{"compound": "hexagonal diamond silicon", "space_group": "P6₃/mmc", "system": "[112̄0] axis strained uniaxially by +2.4%", "method": "GGA-PBEsol", "c lattice constant [Å]": 6.305, "ρ [g/cm3]": 2.295, "⟨dNN⟩ [Å]": 2.350, "distance from silicon to the closest atom in its first coordination shell [Å]": 2.350, "maximum distance from Si to its first-shell neighbors [Å]": 2.368, "mean ε_trans [%]": -0.517, "experiment": "unstrained Si (Si(IV), hexagonal hP4, P63/mmc): a = 3.8, c = 6.28 Å (293 K, metastable phase); unstrained Si (diamond, Fd-3m): density = 2.32 g/cm³ (295 K)"}
{"compound": "CaC2", "space_group": "I4/mmm", "system": "+0.8% biaxial strain in the (100) plane", "method": "GGA-PBEsol", "c lattice constant [Å]": 6.386, "ρ [g/cm3]": 2.277, "⟨dNN⟩ [Å]": 1.696, "distance from calcium to the closest atom in its first coordination shell [Å]": 2.561, "maximum distance from Ca to its first-shell neighbors [Å]": 2.778, "out-of-plane strain normal to (100) [%]": -0.367, "experiment": "unstrained CaC2 (CaC2 type, tetragonal, I4/mmm): c = 6.38 Å; unstrained CaC2 (I4/mmm): density = 2.22 g/cm³ (specific gravity)"}
{"compound": "AlB2-type magnesium diboride", "system": "[112̄0] axis strained uniaxially by -0.5%", "method": "GGA-PBEsol", "c lattice constant [Å]": 3.507, "ρ [g/cm3]": 2.691, "⟨dNN⟩ [Å]": 2.003, "distance from boron to the closest atom in its first coordination shell [Å]": 1.763, "maximum distance from B to its first-shell neighbors [Å]": 1.766, "mean ε_trans [%]": 0.068, "experiment": "unstrained MgB2 (hexagonal, P6/mmm): a = 3.086, c = 3.521 Å (powder, 300 K, diffraction), density = 2.57 g/cm³ (298 K)"}
{"compound": "AlB2-type zirconium diboride", "space_group": "P6/mmm", "system": "(101̄0) biaxial strain, ε = -0.5%", "method": "GGA-PBEsol", "c lattice constant [Å]": 3.488, "ρ [g/cm3]": 6.251, "⟨dNN⟩ [Å]": 2.049, "distance from boron to the closest atom in its first coordination shell [Å]": 1.815, "maximum distance from B to its first-shell neighbors [Å]": 1.826, "out-of-plane strain normal to (101̄0) [%]": 0.166, "experiment": "unstrained ZrB2 (C32, P6/mmm): a = 3.18, c = 3.54 Å; unstrained ZrB2 (P6/mmm): density = 6.09 g/cm³ (X-ray density)"}
{"compound": "KO3Br", "space_group": "R3m", "method": "r²SCAN", "remark": "doubtful", "c lattice constant [Å]": 8.195, "experiment": "a = 6.015, c = 8.142 Å (KBrO3 type)"}
{"compound": "zinc silicon nitride", "space_group": "R3̄m", "system": "(112̄0) biaxial strain, ε = +1%", "method": "GGA-PBEsol", "c lattice constant [Å]": 15.03, "ρ [g/cm3]": 5.820, "⟨dNN⟩ [Å]": 1.988, "distance from nitrogen to the closest atom in its first coordination shell [Å]": 1.914, "maximum distance from N to its first-shell neighbors [Å]": 1.936, "out-of-plane strain normal to (112̄0) [%]": -0.421}
{"compound": "alpha-cristobalite germanium dioxide", "space_group": "P4₁2₁2", "method": "GGA-PBEsol", "remark": "doubtful", "c lattice constant [Å]": 7.185, "experiment": "a = 4.99, c = 7.06 Å (α-cristobalite type)"}
{"compound": "hexagonal niobium diboride", "system": "[112̄0] axis strained uniaxially by -2%", "method": "GGA-PBEsol", "c lattice constant [Å]": 3.314, "ρ [g/cm3]": 7.042, "⟨dNN⟩ [Å]": 1.981, "distance from niobium to the closest atom in its first coordination shell [Å]": 2.418, "maximum distance from Nb to its first-shell neighbors [Å]": 2.440, "mean ε_trans [%]": 0.482, "experiment": "unstrained NbB2 (AlB2 type, P6/mmm): a = 3.086, c = 3.318 Å; unstrained NbB2 (hexagonal, P6/mmm): density = 6.97 g/cm³"}